## HfTi3B4C2 (R3m)
r²SCAN results
magnetization M: 0.0 μB per atom

## HgZn3Te4(110) surface (Pmn2_1, #31)
r²SCAN+rVV10 results
specific surface energy: 0.3 J/m²

## ZrMo2N4 (Cc, #9), temperature: 300
r²SCAN results
r2SCAN-BTE phonon thermal conductivity at room temperature, maximised over all directions: 25.19 W/m·K
average lattice thermal conductivity κL at room temperature without isotope scattering (Boltzmann transport equation, r2SCAN): 22.87 W/m·K
fractional four-phonon contribution to the inverse lifetime of heat-carrying phonons at room temperature from Boltzmann transport theory at the r2SCAN level: 3.6 %
r2SCAN BTE mean free path Λ50 at 50% thermal conductivity accumulation at room temperature: 64.1 nm
κL along a at room temperature (BTE, r2SCAN): 16.10 W/m·K
b-axis lattice thermal conductivity at room temperature from the Boltzmann transport equation with r2SCAN: 20.35 W/m·K

## distrontium cerate (Pbca, #61)
r²SCAN results
density ρ: 5.23 g/cm^3
decomposition energy (negative if stable): 57 meV atom⁻¹
cohesive energy: 5.98 eV per atom

## Ir3Si2(11-20) surface (R-3c, #167)
r²SCAN results
specific surface energy: 1.9 J/m²

## Hf3BeB5 (P-62m, #189)
PBEsol results
bulk modulus B0: 236 GPa

## CaSiN2 (Pbca)
r²SCAN results
shear elastic modulus: 88 GPa
Young's modulus (Y): 219 GPa

## boron nitride (Imm2, #44)
DD-RSH-CAM results
calculated minimum direct energy gap less the fundamental gap with the dielectric-dependent range-separated hybrid DD-RSH-CAM: 0.01 eV

## arsenopyrite-type FeAsSe
HSE06 results
calculated energy gap: 1.1 eV
expt.: band gap = 0.6 eV (Arrhenius slope of resistivity)

## spinel magnesium orthosilicate
Boltzmann equation in r²SCAN results
ratio of coherence conductivity κc to total lattice thermal conductivity κL at room temperature (BTE with the r2SCAN functional): 1.95 %
anisotropy factor κ_lat(max)/κ_lat(min) at room temperature from the BTE with the r2SCAN meta-GGA: 1.00
smallest eigenvalue of the κL tensor at room temperature (r2SCAN-BTE): 33.37 W/m·K
average phonon linewidth-to-frequency ratio at room temperature from the Boltzmann transport equation with r2SCAN: 0.79 %
average lattice thermal conductivity at room temperature (r2SCAN): 33.37 W/m·K
expt.: Mg2SiO4 (forsterite, Pnma): thermal conductivity = 3 W/(m K) (ceramic, 298 K)

## HfTi4B4C3 (P-3m1)
r²SCAN results
density ρ: 6.38 g/cm^3
decomposition energy (negative if stable): 44 meV atom⁻¹
cohesive energy: 7.08 eV per atom
density of states at the Fermi level: 0.12 per eV per atom

## LaSb3Te7Se2 (C222_1, #20)
r²SCAN results
density ρ: 5.51 g/cm^3
decomposition energy (negative if stable): 114 meV atom⁻¹
cohesive energy: 2.93 eV per atom

## MgHg2 (P6_222, #180)
r²SCAN results
mean atomic volume: 22 A^3/atom
expt.: MgHg2 (I4/mmm): volume = 21.60 Å³/atom (diffraction)

## BaIr3Al4 (P4/mmm, #123)
SCAN results
magnetization M: 0.0 μB per atom

## Cu2Pa4O11(100) surface (C2/c, #15)
r²SCAN+U results
specific surface energy: 0.9 J/m²

## Mo5C2 (C2/c, #15)
r²SCAN results
magnetization M: 0.0 μB per atom

## InGaHf2N2Cl2 (P-3, #147)
r²SCAN results
enthalpy of formation: -1.5 eV per atom

## Ba6SrBi3F8 (P4/mmm)
r²SCAN+rVV10 results
bulk modulus B0: 44 GPa

## Rb7Na3Er4GeF24 (R3, #146), gap: G0W0
the Bethe-Salpeter equation (on r²SCAN's bands) results
S1 exciton binding energy (BSE): 1.923 eV
total oscillator strength density of the lowest-lying bright exciton: 1.72 per nm³
oscillator strength of the first bright exciton along its strongest polarization direction: 2.6 per nm³
energy of the lowest singlet exciton relative to the lowest triplet: 1708.6 meV

## Sr6SnO8 (Fm-3m, #225)
HSE06 results
enthalpy of formation: -2.6 eV per atom

## HgSnF6 (P-1, #2)
DD-r²SCANH with spin-orbit coupling results
energy by which the lowest direct gap exceeds the band gap with the DD-r2SCANH functional: 0.18 eV

## PtSiS (P2_13, #198)
r²SCAN+rVV10, from the elastic constants results
vL (polycrystal): 5.77 km/s
S-wave velocity VS of the polycrystalline aggregate: 3.28 km/s
elastic Debye temperature: 427 K

## AgTe3 (I4/mmm, #139)
r²SCAN results
density ρ: 7.06 g/cm^3
decomposition energy (negative if stable): 54 meV atom⁻¹
cohesive energy: 2.40 eV per atom
density of states at the Fermi level: 0.40 per eV per atom

## LaRuSn3 (Pm-3n, #223)
r²SCAN results
density ρ: 8.36 g/cm^3
decomposition energy (negative if stable): -25 meV atom⁻¹
cohesive energy: 4.57 eV per atom
density of states at the Fermi level: 0.54 per eV per atom

## SnSb2Te4 (R-3m)
rev-vdW-DF2 results
enthalpy of formation: -0.2 eV per atom
expt.: formation enthalpy = -140.4 kJ/mol, or -0.2079 eV/atom (298 K, EMF)

## zinc-blende cadmium selenide
r²SCAN results
bulk modulus B0: 52 GPa
expt.: CdSe (wurtzite, P63mc): bulk modulus = 53 GPa

## ZnNi2SeO6 (R-3, #148), temperature: 300
r²SCAN+U results
remark: without scattering by spins
largest principal value of the r2SCAN+U BTE lattice thermal conductivity tensor at room temperature: 7.72 W/m·K
directionally averaged isotopically pure lattice thermal conductivity κ_lat at room temperature from the Boltzmann transport equation with r²SCAN+U: 6.09 W/m·K
lattice thermal conductivity along the a axis at room temperature from the Boltzmann transport equation with r2SCAN+U: 7.72 W/m·K
lattice contribution to the thermal conductivity along b at room temperature (Peierls–Boltzmann equation, r2SCAN with a Hubbard U correction): 7.72 W/m·K
lattice thermal conductivity along the c axis at room temperature (BTE, r2SCAN+U): 2.51 W/m·K

## NbMoO4 (P-421m)
r²SCAN+U results
density ρ: 5.83 g/cm^3
decomposition energy (negative if stable): -51 meV atom⁻¹

## NiAs-type BaO (P63/mmc), (10-10) surface
r²SCAN results
specific surface energy: 0.7 J/m²

## La2Bi12O14(TeO3)4TeSe2 (Fmm2, #42)
r²SCAN+rVV10 results
enthalpy of formation: -1.5 eV per atom

## Bi9Te (Pmma, #51)
r²SCAN+rVV10 results
density ρ: 9.63 g/cm^3
decomposition energy (negative if stable): 47 meV atom⁻¹
cohesive energy: 2.54 eV per atom
density of states at the Fermi level: 0.34 per eV per atom

## Sr2NiPdH6 (Fm-3m, #225)
r²SCAN results
second-highest principal plasma energy divided by the highest: 1
integrated solar absorptance A_sol of an optically flat surface: 45 %
T_vis (daylight, 200 nm thick film): 1 %
−ε′/ε″ (555 nm): 0.00
R(555 nm): 20 %
polarised reflectance contrast ΔR at 555 nm: 0 points